First-principles data

* SrMgSeTe in R3m: v2-sregTM hole effective mass m_h* harmonically averaged over directions 0.471 m₀
* CaC2-type barium dioxide, [001], [110] shear strain component = +1.2%: PBEsol (remark: without LO-TO splitting) top zone-centre optical mode 917 cm-1 [experiment: unstrained BaO2 (I4/mmm): highest zone-centre phonon = 843 cm⁻¹ (powder, Raman)]
* tetragonal CuNiIn2 in P4/mmm: PET-OMat-S (machine-learned potential) VRH shear modulus G 23.50 GPa, polycrystalline Young's modulus (Hill) 65.12 GPa, elastic tensor component C11 111.9 GPa, elastic tensor component C12 87.11 GPa, elastic tensor component C13 86.75 GPa, elastic tensor component C33 109.3 GPa
* ZrTiTe4 in P2/m, +1.8% shear strain between [010] and [100]: LDA (remark: without LO-TO splitting) top zone-centre optical mode 254 cm-1
* TiCoGe in P63/mmc: r²SCAN (remark: doubtful: a missing or small moment may come from starting with too little spin, or none) near-Fermi-level density of states (DOS, window half-width ≈ 0.2 eV) 0.819 states/eV per atom
* MoFe2ScN in P4/mmm: r²SCAN (remark: not the ground state) theoretical VBM–CBM gap 0.0 eV
* tetragonal CrNbN in P4/nmm, [100], [001] shear strain component = +3%: PBEsol near-Fermi-level density of states (DOS, window half-width ≈ 0.2 eV) 0.378 states/eV per atom, energy difference ΔE with respect to the unstrained lattice 3.935 meV/atom, shear stress 3.820 GPa
* orthorhombic CsIO3 (caesium iodate) in Pmn2_1: PBEsol+D3(BJ) softest optical mode frequency at q = 0 (negative if unstable) 58.81 cm-1
* WMo2Pt in P42/mmc: EAM (force field) elastic tensor component C44 96.75 GPa, isotropic Poisson ratio (VRH) 0.321, longitudinal wave velocity of the polycrystalline aggregate 5.455 km/s, transverse acoustic velocity v_T in polycrystalline form 2.802 km/s, θ_D from the mean sound velocity 368.9 K
* tetragonal Al4Ga3Sr in P4/mmm: HSE12 atomic volume 20 Å³/atom
* tetragonal SnLa2Se in P4/mmm: r2SCAN+SOC near-Fermi-level density of states (DOS, window half-width ≈ 0.2 eV) 0.219 states/eV per atom, mean Fermi speed 4.675 10⁵ m/s
* orthorhombic MoNb4Hf in Amm2: r²SCAN density 9.823 g/cm^3, average nearest-neighbour interatomic distance 2.792 angstrom, a 3.298 angstrom, b-axis lattice constant 4.716 angstrom, cell length c 14.04 angstrom, Hf–neighbour distance averaged over the 12 closest atoms 3.044 angstrom
* rhombohedral BAl3Sb4 in R3m, P = 0.5 GPa: PBEsol near-Fermi-level density of states (DOS, window half-width ≈ 0.2 eV) 0.035 states/eV per atom
* triclinic InTlCl4Br2 in P1: rVV10 (remark: doubtful) hole effective mass m_h* harmonically averaged over directions 2.461 m₀
* monoclinic Cu4SrBa3Sb4 in C2/m: PBEsol ΔE_f -0.7 eV per atom
* monoclinic RbHBrI in Pm: r²SCAN (remark: doubtful) hole effective mass m_h* harmonically averaged over directions 0.890 m₀
* tetragonal Pd2PtMg in P4/mmm: SOGGA11 atomic volume 15 Å³/atom
* rhombohedral barium titanium oxide, biaxially strained by +1.6% in the (0001) plane: LMBJ theoretical VBM–CBM gap 3.4 eV [experiment: unstrained BaTiO3 (P4mm): band gap = 3.23 eV]
* rhombohedral C2GeSi2 in R-3m: optB86b-vdW (remark: doubtful: it includes the strain energy of another functional's geometry) ΔE_f 0.9 eV per atom
* tetragonal Ga8As7Sb in P-4m2: HSE06 theoretical direct band gap 1.127 eV
* tetragonal Au2BaBP in I4mm: r²SCAN c-axis resistivity–mean free path product 147.4 10⁻¹⁶ Ω m²
* rhombohedral PtMnBr6 in R-3: MS1 net magnetic moment μ 0.0 μB per atom
* trigonal Ga2AgPt2 in P-3m1, in the Pt2ZnGa2 lattice: r²SCAN (remark: without LO-TO splitting) top zone-centre optical mode 223 cm-1
* orthorhombic BeRb2O2 in Ibam: r²SCAN static relative permittivity 9
* hexagonal Al4MgSr in P6/mmm, in the SrMgGa4 lattice: r²SCAN c-axis resistivity–mean free path product 17.78 10⁻¹⁶ Ω m²
* Mg2PN3 in Cmc21, +0.5% uniaxial strain along [001]: SCAN+rVV10 energy difference ΔE with respect to the unstrained lattice 0.094 meV/atom, uniaxial stress σ (positive in tension) 0.781 GPa
* γ-TaNO, biaxially strained by -1.6% in the (001) plane: LDA theoretical direct band gap 2.357 eV [experiment: unstrained TaNO (C2/m): smallest direct gap = 2.59 eV (powder, optical)]
* hexagonal GaPt2Hf in P6_3/mmc: HSE06 atomic volume 17 Å³/atom
* hexagonal CuLaAs in P-6m2: vdW-DF-C09 ΔE_f -0.9 eV per atom
* trigonal Ba3As2 (tribarium diarsenide) in P-3m1: r2SCAN0 (remark: doubtful) theoretical VBM–CBM gap 1.6 eV
* BaIr in R-3m, at 4 GPa: PBEsol (remark: doubtful) net magnetic moment μ 0.0 μB per atom
* tetragonal MoSe2 (molybdenum(IV) selenide) in P4_2/mnm: LDA softest optical mode frequency at q = 0 (negative if unstable) -53.14 cm-1